Simulation summary

We ran PET-MAD-S 1.6 (machine-learned potential) on Ge$_2$Sn$_3$SiN$_8$ [#6] (-0.75% biaxial strain in the (100) plane) and found that its volume is 14 Å³ per atom.
In the lab, unstrained CuI (F-43m) shows a volume of 29.08 Å³/atom (diffraction). When CuI [#156] (+2% biaxial strain in the (0001) plane) is calculated with PBE+D3(BJ), the volume is 27 Å³ per atom.